Computed values

Crystal, Space group, Case, experiment, Functional, Remark, Result
ordered Sr₀.₅Ca₀.₅O, "I4₁/amd, No. 141", -, -, vdW-DF-C09, without LO-TO splitting, highest zone-center phonon 363 cm⁻¹
MoNiO₃, "R3̄, No. 148", -2% biaxial strain in the (0001) plane, -, PBEsol, without LO-TO splitting, highest zone-center phonon 649 cm⁻¹
Al₂Ga₂As₃Sb, "R3m, No. 160", -, -, PBEsol, -, bulk modulus 65 GPa
B2 ruthenium monoaluminide, "Pm3̄m, No. 221", +3% shear strain between [001] and [110], "unstrained RuAl (Pm-3m): band gap = 0 eV (metallic, no gap)", TM, -, calculated band gap 0.00 eV
ordered Mg₀.₄Zn₀.₆, "R3̄m, No. 166", -, -, HSE06, without LO-TO splitting, highest zone-center phonon 235 cm⁻¹
BaPb2Br5Cl, Cm, -, -, HSE06, -, calculated smallest direct gap 4.281 eV
RbOsF6, R-3, -, -, r2SCANh, -, calculated band gap 3.26 eV
Au₆Mg₃Ca₂Li, "Cmmm, No. 65", -, -, optB88-vdW, doubtful: it includes the strain energy of another functional's geometry, energy of mixing from CaMgAu2 and LiMgAu2 in the P4/mmm structure 14.52 meV/atom
CV₂, "P3̄m1, No. 164", +2% uniaxial strain along [0001], -, GFN1-xTB (tight binding), -, "energy relative to the unstrained cell 3.165 meV/atom; uniaxial stress, positive in tension 3.556 GPa"
La4GePTe2, P2/m, -, -, HSE06, -, volume 31.5 Å³ per atom
ordered Mo₀.₂₅W₀.₇₅S₂, "P6̄m2, No. 187", -, "Mo0.25W0.75S2 (alloy, P63/mmc): optical gap = 1.9 eV (1 layer, reflectance contrast at room temperature)", HSE06, -, calculated smallest direct gap 2.256 eV
ZnPd₃, "Pm3̄m, No. 221", -, -, MACE-MPA-0 (machine-learned potential), -, volume 15.1 Å³ per atom
PtCo₃Si₈, "Pm3̄m, No. 221", -, -, PET-OMAD-S (machine-learned potential), -, bulk modulus 159 GPa
AlV₂Nb, "I4/mmm, No. 139", -, -, r2SCAN, -, density of states within about 0.4 eV of the Fermi level 0.781 states/eV per atom; highest zone-centre vibration of the computed cell 358.4 cm⁻¹; energy of mixing from V3Al and Nb3Al in the P4/mmm structure 55.47 meV/atom
molybdenum monocarbide (MoC), "Cmcm, No. 63", -, -, r2SCAN, -, lowest optical phonon at the zone centre (negative if imaginary) 133.8 cm⁻¹
cubic perovskite YbCsCl₃, -, +2.4% uniaxial strain along [110], -, MACE-MPA-0 (machine-learned potential), -, volume 32.6 Å³ per atom
ordered Mg₀.₂₅Zn₀.₇₅Se, "P4̄m2, No. 115", -, -, PBEsol, -, elastic constant C13 49.79 GPa; elastic constant C33 81.96 GPa; elastic constant C44 30.83 GPa; Poisson's ratio (Hill average) 0.325; longitudinal speed of sound in a polycrystal 4.377 km/s; transverse speed of sound in a polycrystal 2.228 km/s
NaTaOCl4, C2, -0.8% biaxial strain in the (100) plane, -, HSE06+D3(BJ), -, volume 21.7 Å³ per atom
W₃TiTa, "I4mm, No. 107", -, -, PBEsol, without LO-TO splitting, highest zone-center phonon 283 cm⁻¹
Ti₂WTa₂, "I4mm, No. 107", -, -, WC, -, density of states within about 0.2 eV of the Fermi level 1.730 states/eV per atom
AlSrF₆, "Fm3̄m, No. 225", on the lattice of CaAlF6, -, TPSS, -, calculated band gap 0.00 eV
GaNi₂Zr₂, "Cmmm, No. 65", on the lattice of Ti2Ni2Ga, -, r2SCAN, -, "density of states within about 0.2 eV of the Fermi level 0.635 states/eV per atom; Drude plasma energy (mean over directions) 4.778 eV; resistivity times mean free path, ρλ (mean over directions) 9.635 10⁻¹⁶ Ω m²"
Al5P4As, Imm2, -, -, r2SCAN, -, lattice constant a 3.899 Å; lattice constant b 19.49 Å; lattice constant c 5.509 Å; density 2.647 g/cm³; mean distance to the nearest neighbour 2.377 Å
NbZnF₆, "P312, No. 149", +0.8% biaxial strain in the (0001) plane, -, r2SCAN, -, volume 12.9 Å³ per atom